DFT results

According to PET-OMat-S (machine-learned potential), As₂GaIn₂N in No. 156 has a bulk modulus of 63 GPa.
According to DFT-LDA, SnC7 in P-43m has an energy of formation of 1.30 eV/atom.
According to PET-MAD-S 1.6 (machine-learned potential), W2MoSi6 in C2/m has a shear modulus (Hill average) of 175.3 GPa and a Young's modulus (Hill average) of 406.2 GPa.
At the MACE-MPA-0 (machine-learned potential) level, Al₂NbO₁₂Pb₄Ta in No. 139 (remark: without LO-TO splitting) shows a top optical phonon of 875 cm-1.
At the r²SCAN+rVV10 level, B₂InN₃ in No. 42 shows an energy of formation of -0.68 eV/atom.
At the GLLB-SC level, MgCd2HgTe4 in Cm shows a hole mass (harmonic mean over directions) of 0.222 m_e.
According to GGA-PBE, FeSi₂Tb₂ in No. 12 has a lattice constant a of 10.59 Å, a lattice constant b of 4.143 Å, a lattice constant c of 10.02 Å and a β of the conventional cell of 119.6 °. Experiment gives it a = 10.566, b = 4.152, c = 10.015 Å (X-ray diffraction, on the paper's own axes).
At the DFT-LDA level, HfNZr in No. 6 (remark: doubtful: it includes the strain energy of another functional's geometry) shows an energy of formation of -1.68 eV/atom.
At the r²SCAN level, MnFeCo6 in Fm-3m shows a net moment of 2.11 μB/atom.
According to GGA-PBEsol, B₄CoFe₂Ni in No. 6 has a shortest distance from Co to its first shell of neighbours of 2.074 Å and a longest distance from Co to its first shell of neighbours of 2.118 Å.
At the r²SCAN+D3(BJ) level, lithium phosphide in No. 225 shows a volume of 12.7 Å³/atom. In experiments on Li3P (P63/mmc), the volume is 14.63 Å³/atom (167 K, diffraction).
At the r²SCAN level, Cl₆Cs₂InLi in No. 166 ((0001) in-plane biaxial strain of +0.8%) shows a volume of 28.5 Å³/atom. Experiment gives unstrained Cl6Cs2InLi (R-3m) a volume of 28.02 Å³/atom (diffraction).
According to GGA-PBE, SiSn in P63/mmc has a volume of 23.0 Å³/atom.
According to SevenNet-0 (machine-learned potential), Al₂As₃BGaN in No. 38 has a volume of 17.6 Å³/atom.
According to GGA-PBE, HfZrGe2O8 in P2 (on the lattice of HfZrTi2O8) has a mean electron mass of 0.60 m_e.
According to GGA-PBEsol, SrCu2Sb2 in P4/nmm has a calculated band gap of 0.00 eV. Experiment gives it a band gap of 0 eV (a metal, no gap).
At the GGA-PBE level, Ba₂O₆TiZr in No. 123 ((001) in-plane biaxial strain of -1%) shows a lattice constant a of 5.772 Å, a lattice constant c of 4.187 Å, a density of 6.068 g/cm³, a mean distance to the nearest neighbour of 2.194 Å, a shortest distance from Zr to its first shell of neighbours of 2.094 Å and a longest distance from Zr to its first shell of neighbours of 2.105 Å.
At the optB88-vdW level, Cd3ZnS4 in Cm (+1.2% uniaxial strain along [100]) shows a hole mass (harmonic mean over directions) of 0.352 m_e, an energy relative to the unstrained cell of 0.587 meV/atom and a uniaxial stress, positive in tension of 0.630 GPa.
According to GGA-PBEsol, CuInO in No. 67 (at 2.5 GPa) has a calculated band gap of 0.00 eV.
According to GGA-PBEsol, AlAs₅Ga₂In₂ in No. 44 ((001) in-plane biaxial strain of +1.2%) has a lattice constant a of 4.172 Å, a lattice constant b of 4.176 Å, a lattice constant c of 28.85 Å, a density of 5.091 g/cm³, a mean distance to the nearest neighbour of 2.510 Å and a shortest distance from As to its first shell of neighbours of 2.479 Å.
According to GGA-PBEsol, V4N in Pm-3m has a density of states within about 0.2 eV of the Fermi level of 1.220 states/eV per atom.
At the GGA-PBE level, CoGePt₃Si₃ in No. 6 (+1.5% axial strain in the [100] direction) shows a lattice constant a of 5.586 Å, a lattice constant b of 3.536 Å, a lattice constant c of 5.997 Å, a density of 11.23 g/cm³, a mean distance to the nearest neighbour of 2.403 Å and a shortest distance from Ge to its first shell of neighbours of 2.445 Å.
According to PET-MAD-S 1.6 (machine-learned potential), C₆HfNb₃Ta₂ in No. 8 has a shear modulus (Hill average) of 154.2 GPa, a Young's modulus (Hill average) of 383.5 GPa, a Poisson's ratio (Hill average) of 0.244, a longitudinal speed of sound in a polycrystal of 6.478 km/s, a transverse speed of sound in a polycrystal of 3.772 km/s and an elastic Debye temperature of 553.9 K.
At the GGA-PBE level, Pb6HgZnSe8 in P2/m (-2.4% biaxial strain in the (001) plane) shows a hole mass (harmonic mean over directions) of 0.359 m_e, an energy relative to the unstrained cell of 4.929 meV/atom and a mean in-plane stress, positive in tension of -1.115 GPa.